Simulation summary

crystal; symmetry; system; functional; remark; result; experimental value
SiO2(0.4 nm)/HfO2(2.1 nm)/TiN structure having 2 Al and 1 Zr in its capping plane, 3 atom(s) missing from its oxygen plane and 4 missing from its contact plane; -; -; our DFT code (PBE); -; "threshold voltage 0.540 V; decimal logarithm of the gate-oxide leakage current density -4.76 A/cm²; number of channel carriers per unit area 2.89 10¹²/cm²; effective workfunction 4.73 eV; interfacial work of separation 7.10 J m⁻²"; -
10^20.55 cm⁻³ Mg-doped CuGaO2 from growth at 570 °C, Cu share 1 and anion share 0.7; -; -; our DFT code (r2SCAN); -; log₁₀ of the hole density in cm⁻³ 19.07; -
Li7AlTa2O10; No. 5; -; r²SCAN; -; volume per atom 9.0 Å³ per atom; -
ZrCuSn; No. 62; -; r²SCAN; -; "crystal density 8.12 g/cc; energy relative to competing phases -28 meV/atom; cohesion energy 4.70 eV atom⁻¹; Fermi-level density of states 0.40 per eV per atom"; -
Ba2O(CO3); No. 42; -; HSE; -; computed band gap 3.85 eV; -
β-WP2; -; (010) facet; GGA-PBE; -; specific surface energy 1.41 J m⁻²; -
Pb5Sn4Te10; No. 166; -; r²SCAN; -; "crystal density 7.14 g/cc; energy relative to competing phases 33 meV/atom; cohesion energy 2.97 eV atom⁻¹; Fermi-level density of states 0.53 per eV per atom"; -
Al2RhV3O12; No. 12; germanium at the vanadium position; the study of a defect (r2SCAN, against HSE06's band edges); -; "defect formation energy E_f (EF at midgap, most favorable chemical potentials) 1.19 eV; peak emission energy Eem of the defect 1.55 eV; classical carrier capture barrier ΔEb 1.68 eV"; -
MgSn2O5; Cmcm; -; r2SCAN+rVV10; -; volume per atom 12.9 Å³ per atom; -
rhodium containing trace indium at 300 °C; -; -; our DFT code (LDA); -; "solute–vacancy binding energy 0.252 eV; exchange barrier 0.837 eV; relaxation volume of the solute 4.91 Å^3; log₁₀ D_solute (cm²/s) -33.31"; -
Ru2P; No. 62; (210) facet; RPBE; -; "energy of hydrogen adsorption with the revised Perdew–Burke–Ernzerhof (RPBE) functional -0.52 eV; energy of sulfur adsorption with the revised Perdew–Burke–Ernzerhof (RPBE) functional -1.91 eV; RPBE adsorption energy of H relative to that of S 1.39 eV"; -
TiGe3O8; P-4m2; -; r2SCAN+rVV10; -; "electron effective mass for density of states calculations 0.59 m0; m*e along the lightest axis 0.50 m0; maximum directional electron effective mass 0.92 m0; interband spacing to the next-higher band at the electron band edge 1.26 eV; hole DOS mass 11.00 m0; lowest hole effective mass in any crystal direction 6.38 m0"; -
Cu/Pd(100) (ε = −2%, T = 289 K, F = 0.001 ML/s); -; -; PBE barriers and bonds in kinetic Monte Carlo; -; "log₁₀ of the nucleation density in islands/cm² 12.84; bare seed fraction at 1 ML 0.644 %"; -
CaOsIrSi2; No. 119; (001) facet; r²SCAN; -; E_vac − EF 2.03 eV; -
ZnIn2Te4; No. 82; -; HSE06+D3; -; "computed min. direct gap 1.83 eV; crystal density 6.00 g/cc; energy relative to competing phases -19 meV/atom"; smallest direct gap = 1.87 eV (reflectivity), density = 5.83 g/cm³ (defect chalcopyrite)
PbZnF4; No. 88; -; r²SCAN; -; volume per atom 14.9 Å³ per atom; -
LaSeBr; No. 166; (0001) facet; r2SCAN+rVV10; -; specific surface energy 0.24 J m⁻²; -
tetragonal Cr2B; -; -; GGA-PBE; -; enthalpy of formation -0.38 eV atom⁻¹; -
Ag3BO3; R32; -; r2SCAN+rVV10; -; volume per atom 13.0 Å³ per atom; volume = 13.59 Å³/atom (diffraction)
body-centered cubic V; -; (310) facet; r²SCAN; -; E_vac − EF 3.85 eV; V (Im-3m): work function = 4.3 eV
MoSi2-type Hf2Cu; No. 139; (001) facet, alternative termination; r2SCAN+rVV10; -; E_vac − EF 4.47 eV; -
WS2–MoS2 alloy (20% MoS2) doped with Ta to 10^16.8 cm⁻³, grown at 800 °C, anion share 1 and a hydrogen partial pressure of 10^−4 bar, with a post-growth anneal at 675 °C; -; -; VASP (PBEsol); hydrogen from H2 or its compound with the anion, whichever gives it the lower chemical potential; "log₁₀ of the hole density in cm⁻³ 16.65; acceptor ionization energy 0.107 eV; supersaturation of the dopant -1.25 eV"; -
C incorporated into Al42In6N48; -; -; HSE (32% exact exchange); -; excess energy over the unstrained binary constituents 69 meV per cation; -
RbBaScGe2O7; P21/m; -; r2SCAN with spin-orbit coupling, ΔSCF scaled to measurement; -; E_abs(Pb²⁺, A band) 5.09 eV; -